La2MnPd3Sb4 (P-4m2) by r²SCAN => largest local spin moment inside an integration sphere 4.00 μ_B
RbLa2Br6 (C2/m) by r2SCAN+rVV10 => largest local spin moment inside an integration sphere 0.14 μ_B
Fe(IO3)3 (P6_3) by r²SCAN => largest local spin moment inside an integration sphere 3.93 μ_B, mean spin-splitting energy over the uppermost 1 eV of the occupied bands 0.021 eV, average spin splitting in the lowest 1 eV of unoccupied states 0.006 eV, stabilization energy of the best altermagnetic state over the best competing magnetic state 2.8 meV per magnetic atom; vs observed: ordered moment 4.08 μB (for Fe, 1.6 K, neutron powder diffraction)
Na2MnHfTe4 (P2/m) by r2SCAN+rVV10 => largest local spin moment inside an integration sphere 4.44 μ_B
Sr2MnTiO6 (P4/mmm) by r2SCAN+U => largest local spin moment inside an integration sphere 2.54 μ_B
Fe3Al2Ge3 (P-1) by r²SCAN => largest local spin moment inside an integration sphere 1.76 μ_B
NaPuF4 (P4/mmm) by r2SCAN+U => largest local spin moment inside an integration sphere 4.45 μ_B
LiMnGaF6 (P-31c) by r2SCAN+U => largest local spin moment inside an integration sphere 4.31 μ_B, mean spin-splitting energy over the uppermost 1 eV of the occupied bands 0.004 eV, average spin splitting in the lowest 1 eV of unoccupied states 0.006 eV, stabilization energy of the best altermagnetic state over the best competing magnetic state 0.3 meV per magnetic atom